Computed values

crystal, space group, method, result, lab value
rhombohedral LiAgTa2O6, R3, SevenNet-l3i5 (machine-learned potential), Voigt–Reuss–Hill shear modulus 55.26 GPa; E_Hill 141.2 GPa; C11 183.4 GPa; C12 55.78 GPa; C13 69.66 GPa; C33 197.1 GPa, -
monoclinic TiV3O8, P2/m, SevenNet-0 (machine-learned potential), Voigt–Reuss–Hill shear modulus 65.36 GPa; E_Hill 178.6 GPa; Hill-averaged Poisson ratio 0.366; polycrystalline longitudinal sound velocity 8.421 km/s; S-wave velocity of the polycrystalline material 3.868 km/s; Debye temperature ΘD from the average sound velocity 594.2 K, -
monoclinic ordered BiSbSe1.5Te1.5, Cm, PET-MAD-S 1.6+D3(BJ) (machine-learned potential), Voigt–Reuss–Hill shear modulus 16.76 GPa; E_Hill 42.74 GPa, -
rhombohedral LiSbS2, R-3m, PBE, Voigt–Reuss–Hill shear modulus 28.01 GPa; E_Hill 69.43 GPa; C11 98.09 GPa; C12 28.69 GPa; C13 21.84 GPa, -
orthorhombic antimony telluride (Sb2Te3), Pnma, MACE-MPA-0+D3(BJ) (machine-learned potential), Voigt–Reuss–Hill shear modulus 9.32 GPa; E_Hill 24.78 GPa; Hill-averaged Poisson ratio 0.329, "Sb2Te3 (R-3m): shear modulus = 18 GPa (polycrystal, 300 K, resonant ultrasound), Young's modulus = 45 GPa (polycrystal, 300 K, resonant ultrasound)"
tetragonal NbRu2Al, P4/mmm, PET-OMAD-S (machine-learned potential), Voigt–Reuss–Hill shear modulus 115.6 GPa; E_Hill 295.7 GPa; C11 374.4 GPa; C12 159.4 GPa; C13 134.3 GPa; C33 396.9 GPa, -
Ge2Si, Cmcm, GFN1-xTB (tight binding), Voigt–Reuss–Hill shear modulus 35.82 GPa; E_Hill 92.48 GPa, -
rhombohedral TiMo3, R-3m, EAM (force field), Voigt–Reuss–Hill shear modulus 101.4 GPa; E_Hill 262.5 GPa; C11 349.5 GPa; C12 145.7 GPa; C13 142.6 GPa; C33 356.6 GPa, -
rhombohedral NbSiC2, R3m, PET-OMat-S (machine-learned potential), Voigt–Reuss–Hill shear modulus 78.09 GPa; E_Hill 205.4 GPa; C11 325.5 GPa; C12 108.7 GPa; C13 104.6 GPa; C33 381.2 GPa, -
CdZn5S3Se3, P3m1, Stillinger-Weber (force field), Voigt–Reuss–Hill shear modulus 34.63 GPa; E_Hill 89.91 GPa; C11 118.2 GPa; C12 50.10 GPa; C13 49.27 GPa; C33 135.2 GPa, -
monoclinic Ti3CN2, C2/c, GFN1-xTB (tight binding), Voigt–Reuss–Hill shear modulus 117.9 GPa; E_Hill 305.0 GPa; Hill-averaged Poisson ratio 0.294; polycrystalline longitudinal sound velocity 8.652 km/s; S-wave velocity of the polycrystalline material 4.676 km/s; Debye temperature ΘD from the average sound velocity 735.5 K, -
zinc-blende cadmium sulfide, F-43m, LDA, Voigt–Reuss–Hill shear modulus 18.64 GPa; E_Hill 51.81 GPa; C11 91.58 GPa; C12 71.93 GPa; C44 28.57 GPa, "CdS (hexagonal, P63mc): shear modulus = 15 GPa (293 K, polycrystal average from single-crystal data), Young's modulus = 42 GPa (polycrystal, 293 K)"